Calculated properties

HSE06 run on rock-salt PbSe (Fm-3m) finished: computed band gap = 0.73 eV; vs expt.: band gap = 0.26 eV (halite, 298 K)
r²SCAN+rVV10 run on hexagonal FeInO3 (P63/mmc) finished: volume = 11.6 Å³ per atom; vs expt.: volume = 11.67 Å³/atom (296 K, diffraction)